Calculated properties

1. RbCsHCl in R3m, (112̄0)-oriented surface, slab thickness = 6.8 Å: DFT-HSE06 computed E_g 3.35 eV
2. WNb₂, slab model of the (001) surface, t ≈ 10 Å, outermost Nb atoms replaced with Mo: DFT-HSE06 work function Φ 3.66 eV
3. Bi₃PtBa in Pmn2₁, (010)-oriented surface, slab thickness = 19.6 Å: DFT-r2SCAN average nearest-neighbor distance ⟨d_NN⟩ 2.891 angstrom, film thickness t from the outermost nuclear positions 18.23 angstrom, smallest interatomic separation 2.704 angstrom
4. silicon in C2/m, point defect Al_{Si} (site 1 of 4), Al doping level: 6.25%: DFT-r2SCAN computed largest energy gap near the Fermi level 0.485 eV, computed E_gap (HOMO-LUMO) 0.000 eV; vs expt.: undoped Si (diamond cubic, Fd-3m): band gap 1.12 eV (300 K, absorptance spectroscopy with Tauc analysis)
5. Sc₂GeS in R3̄m, point defect Cl_{S}, 1 in every 7 substituted: DFT-PBEsol DOS within ~0.4 eV of E_F 0.327 states/eV per atom
6. BiCuS₂ in Fdd2, (100)-oriented surface, slab thickness = 5.7 Å: DFT (LDA) work function Φ 5.27 eV
7. TlKO₂ in R3̄m, point defect In_{Tl}, 1 in every 13 substituted: r2SCAN+D4 (remark: doubtful: it includes the strain energy of another functional's geometry) ΔE_sub -2.50 eV
8. CrMoW in P3m1, neutral point defect Vac_{Cr} (next to 3 Cr, 5 Mo and 6 W), supercell of 36 atoms: HLE17 DOS within ~0.4 eV of E_F 0.748 states/eV per atom
9. Ti₅Te₈ in C2/m, neutral point defect Vac_{Ti} (8-fold site), supercell of 26 atoms: r2SCAN+SOC DOS within ~0.4 eV of E_F 0.670 states/eV per atom
10. La5Cu2Bi in I4/mcm, Sn substituting for Bi, 1 in 4: DFT-HSE06 ΔE_sub 0.39 eV
11. silver vanadium oxide in P1̄, point defect Zr_{V} (site 2 of 2), 1 in every 8 substituted: DFT-HSE06 (remark: doubtful: the cells may differ in a second way, such as a distortion that only some of them made, so their differences needn't come from the stated change) unit-cell edge length a 16.09 angstrom, lattice parameter b 3.458 angstrom, lattice constant c 10.14 angstrom, relative change in volume per atom 6.367 %
12. Au₆HfMg₅ in P1̄, neutral point defect Hf_{Mg} (site 1 of 3), pure-element reservoirs, 24-atom supercell: BEEF-vdW E_form 0.69 eV
13. PdSrF₅ in C2/c, point defect Au_{Pd}, Au doping level: 25%: PBEsol+DMFT largest persistent d-electron local moment in the paramagnet 0.910 Bohr magnetons, maximum short-time (τ = 0) d-shell moment 1.161 Bohr magnetons
14. SnInNi₃Se₂ in R3̄m, neutral point defect Sn_{Ni}, pure-element reservoirs, 28-atom supercell: DFT-r2SCAN E_form 2.54 eV
15. YAg8 in I4/mmm, (110) surface, 12.4 Å film: r2SCAN+D3(BJ) computed E_g 0.00 eV
16. Zn₂Ca in P6₃/mmc, neutral point defect Vac_{Zn} (6-fold site), zinc-rich, 36 atoms/cell: DFT-PBEsol E_form 1.56 eV
17. Co₂RhIrZr₄ in Amm2: DFT-HSE06 computed E_g 0.00 eV
18. W3MoS6Te2 in P-6m2: r2SCANh computed E_gap (HOMO-LUMO) 0.195 eV
19. CdI2-type silicon disulfide, point defect C_{S}, 1 in every 48 substituted: AK13 computed largest energy gap near the Fermi level 1.257 eV, computed E_gap (HOMO-LUMO) 1.257 eV
20. FeRuTiGe in F4̄3m: r2SCAN+rVV10 harmonic mean of the directional hole effective masses 0.256 m_e
21. Hf3Ir2RhAl3 in P-62m, (10-10) surface, 12.4 Å film: DFT (LDA) (remark: doubtful: it includes the strain energy of another functional's geometry) specific surface energy 2.64 J/m2
22. Pb₂CaO₂Cl₂ in C2/m, freestanding sheet, 1L nanosheet: vdW-DF2 ΔH_f -2.03 eV/atom
23. Sc2PdAu in P4/mmm, (110) surface, 9.4 Å film: r2SCAN+SOC (remark: doubtful) DOS within ~0.2 eV of E_F 0.757 states/eV per atom
24. hafnium germanate in P4̄2₁m, point defect Si_{Ge}, 1 in every 4 substituted: r2SCAN+D3(BJ)-ATM computed largest energy gap near the Fermi level 3.456 eV, computed E_gap (HOMO-LUMO) 3.456 eV
25. LaPdMnGe2 in I-4m2, neutral Pd vacancy, 25-atom cell: BEEF-vdW DOS within ~0.4 eV of E_F 0.541 states/eV per atom, spin polarization near the Fermi level -1.02 %, total magnetization of the cell 18.99 Bohr magnetons, max. atomic spin moment m_s 3.588 Bohr magnetons
26. HgAg₂GeS₃Se in Cm, (010)-oriented surface, slab thickness = 11.9 Å: HISS+SOC electron affinity (EA) 4.70 eV
27. Sn₂S₂SeTe in Pm, freestanding sheet, 2L: PBEsol+D3(BJ) DOS within ~0.2 eV of E_F 0.155 states/eV per atom
28. ZnPdF₆ in R3̄, (112̄0)-oriented surface, slab thickness = 12.5 Å: DFT-HSE06 electron affinity (EA) 7.47 eV
29. Mn3Si in Fm-3m, Au substituting for Si, 1 in 8: DFT-r2SCAN (remark: doubtful: the cells may be in different spin or electronic states, so their differences needn't come from the stated change) ΔE_sub -0.72 eV
30. VSe2H, neutral V vacancy in a sheet, 48-atom cell, from the pure elements: DFT (LDA) (remark: doubtful: it includes the strain energy of another functional's geometry) E_form 6.59 eV
31. TlHgRbCl₆ in P312, (112̄0)-oriented surface, slab thickness = 10.2 Å: HISS (remark: doubtful: it includes the strain energy of another functional's geometry) specific surface energy 0.10 J/m2
32. AuRhMg₄ in P2/m: DFT-r2SCAN DOS within ~0.4 eV of E_F 0.386 states/eV per atom, ΔH_mix relative to Mg₂Rh (I4/mmm) and Mg₂Au (I4/mmm) 26.66 meV/atom